First-principles data

compound  space group  system  lab value  method  remark  result
barium lanthanum ruthenium oxide (Ba2LaRuO6)  R-3  -  Ba2LaRuO6 (P-1): ordered moment 1.96 μB (powder, for Ru, neutron diffraction)  WC  -  largest spin moment on one atom 1.532 μB
indium gallium sulfide (InGaS2)  P63mc  -  -  PBE+D3(BJ)  -  lowest optical phonon at the zone centre (negative if imaginary) 21.36 cm⁻¹
BiSb3Se4Te2  Pm  +0.8% biaxial strain in the (001) plane  -  PBE+D3  -  volume 29.6 Å³ per atom
cadmium indium scandium oxide (CdInScO4)  R3m  -  -  DFT (PBEsol)  -  density 5.815 g/cm³; mean distance to the nearest neighbour 2.109 Å; lattice constant a 3.455 Å; lattice constant c 27.86 Å; mean distance from the Sc site to its 5 nearest neighbours 2.038 Å
FePSe3  R-3  at 6 GPa  -  r2SCAN+rVV10  doubtful  density of states within about 0.2 eV of the Fermi level 0.327 states/eV per atom
B2 NiAl  Pm-3m  -  formation enthalpy -133 kJ/mol, or -0.687 eV per atom (give or take 0.018, at room temperature, by solution calorimetry)  DFT (PBE)  -  formation energy -0.67 eV per atom
Si4C3Ge  P3m1  -  -  rev-vdW-DF2  -  formation energy 0.03 eV per atom
Al3N2P  Imm2  -  -  DFT (PBE)  without LO-TO splitting  highest zone-center phonon 636 cm⁻¹
cubic ZrN  -  -  volume 11.99 Å³/atom (diffraction)  MACE-MPA-0 (machine-learned potential)  -  volume 12.2 Å³ per atom
aluminum gallium phosphide (AlGaP2)  P3m1  -  -  r2SCAN+rVV10  -  bulk modulus 91 GPa
bismuth vanadium nitride (Bi3V3N8)  Pm  -1.6% uniaxial strain along [100]  -  DFT (PBE)  -  volume 16.6 Å³ per atom
Mg2TaSb3O12  Cmm2  -  -  SCAN  -  calculated band gap 2.59 eV
cadmium mercury sulfide (Cd4HgS5)  P3m1  -1.6% uniaxial strain along [0001]  -  DFT (PBEsol)  -  electron effective mass 0.08 electron masses
intermetallic LaGa2  P6/mmm  -  -  DFT (r2SCAN)  -  density of states within about 0.2 eV of the Fermi level 0.460 states/eV per atom; mean Fermi velocity 5.225 10⁵ m/s
NaNbSe2  P63/mmc  +1.2% biaxial strain in the (0001) plane  unstrained NaNbSe2 (P63/mmc): a = 3.476, c = 15.366 Å (diffraction)  DFT (PBEsol)  -  lattice constant a 3.559 Å; lattice constant c 14.77 Å; density 5.616 g/cm³; mean distance to the nearest neighbour 2.692 Å; shortest distance from Nb to its first shell of neighbours 2.617 Å; longest distance from Nb to its first shell of neighbours 2.617 Å
chromium cobalt oxide (Cr3Co9O16)  C222  -  -  PBE+U  -  magnetic moment 0.46 μB per atom
yttrium scandium gallium nitride (Y2ScGaN4)  R3m  -  -  DFT (PBEsol)  -  electron effective mass 0.29 electron masses
Rb4VS4  P-43m  -  -  MACE-MPA-0 (machine-learned potential)  without LO-TO splitting  highest zone-center phonon 350 cm⁻¹
intermetallic Tb3Al  Pm-3m  +2% uniaxial strain along [111]  -  SevenNet-0 (machine-learned potential)  -  energy relative to the unstrained cell 1.107 meV/atom; uniaxial stress, positive in tension 0.644 GPa
Si2CGe  Cm  -  -  AM05  -  density of states within about 0.2 eV of the Fermi level 0.130 states/eV per atom
intermetallic Fe5Ni  P-6m2  on the lattice of Ru5Ni  -  DFT (PBE)  -  magnetic moment 2.40 μB per atom
cubic GaP  -  -  volume 20.24 Å³/atom (diffraction)  PBE+D3  -  volume 20.6 Å³ per atom
Sr3Ca3Au2ZnHg  Amm2  +2.4% biaxial strain in the (001) plane  -  DFT (PBEsol)  doubtful  density of states within about 0.2 eV of the Fermi level 0.624 states/eV per atom
lead hafnium titanium oxide (Pb2HfTiO6)  R3m  -  -  rSCAN  -  volume 13.2 Å³ per atom
intermetallic BaAl4  I4/mmm  +1.5% uniaxial strain along [001], other dimensions held  -  LAK  -  calculated band gap 0.00 eV
Na3AgH4O4  Cm  -2.25% uniaxial strain along [010]  -  HSE06@PBE  -  calculated band gap 2.77 eV
VFeP2S6  C2  -1% biaxial strain in the (001) plane  -  r2SCAN+rVV10  -  largest spin moment on one atom 3.260 μB
Ge2ZrTiO8  P2  -1.5% biaxial strain in the (001) plane  -  DFT (r2SCAN)  -  longest distance from Ge to its first shell of neighbours 2.038 Å; strain normal to the (001) plane 2.166 %
aluminum gallium oxide (Al3GaO6)  R-3  R-3 order with 29% unlike pairs  -  PBE+D3(BJ)  doubtful: it includes the strain energy of another functional's geometry  formation energy -2.74 eV per atom
Ga3AlSbPAs2  Pm  +1.5% biaxial strain in the (001) plane  -  DFT (PBEsol)  doubtful  electron effective mass 0.14 electron masses
In3Ga2P3As2  Imm2  -  -  DFT (r2SCAN)  doubtful: it includes the strain energy of another functional's geometry  formation energy -0.39 eV per atom
PbSb2O6-type SrSb2O6  -  +3% biaxial strain in the (0001) plane  unstrained SrSb2O6 (P-31m): volume 14.35 Å³/atom (294 K, diffraction)  CHGNet 0.3.0 (machine-learned potential)  -  volume 15.3 Å³ per atom